Task: estimate the DFT-r2SCAN result for SrAgBi (P6₃/mmc).
Answer: mass per unit volume 7.403 g/cc, mean nearest-neighbour distance 3.078 angstrom, cell length a 4.902 angstrom, c lattice constant 8.719 angstrom and avg. NN distance at the Ag site (3 neighbors) 2.830 angstrom
As measured, it has a = 4.876, c = 8.48 Å (diffraction).

Q: What does DFT (LDA) give for CsIn2 (Imma)?
A: The formation energy per atom is -0.17 eV per atom.

Q: What does rev-vdW-DF2 give for Zr2SSeTe2 (P3m1)?
A: The formation energy per atom is -1.26 eV per atom.

Q: What does DFT-PBEsol give for MgNiCuZn (F4̄3m)?
A: The elastic tensor component C44 is 86.48 GPa and the Poisson's ratio (Hill) is 0.359.

Task: estimate the DFT (LDA) result for Ga3AsSe3Te3 (R3m).
Answer: mean density of states in a window of roughly ±0.2 eV centred on EF 0.288 states/eV per atom

Task: estimate the PET-OMat-S (machine-learned potential) result for Zr₄CoPd (I422).
Answer: highest phonon frequency at q = 0 for the cell used in the calculation 205.3 cm-1

Q: What does HSE03 give for Ga₂Al₃As₅ (Cm) (uniaxial [100] strain of -1.6%)?
A: The calculated band gap Eg is 1.79 eV.

Task: estimate the DFT-r2SCAN result for CsAu₂RhCl₆ (R3̄) (remark: without LO-TO splitting).
Answer: highest-frequency Γ mode without LO–TO splitting 316 cm-1

Q: What does DFT-PBEsol give for Al₃P₂As (P3m1)?
A: The elastic tensor component C13 is 43.13 GPa, the elastic tensor component C33 is 158.1 GPa, the elastic tensor component C44 is 38.61 GPa, the Poisson's ratio (Hill) is 0.272, the Vickers hardness (empirical model) is 6.635 GPa and the longitudinal sound speed in the polycrystalline material is 7.021 km/s.

Q: What does r2SCAN+D4 give for LaBiO₄ (C2/c)?
A: The volume is 14.7 Å³/atom.

Q: What does DD-RSH-CAM give for AgMn₂InTe₄ (I4̄2m) (biaxially strained by +0.75% in the (001) plane)?
A: The magnetic moment per atom is 0.00 μB per atom.

Task: estimate the rVV10 result for CuC2NH2Br (P-1) (+1.2% biaxial strain in the (010) plane).
Answer: E_strain 0.221 meV/atom and mean biaxial stress (tension positive) 0.223 GPa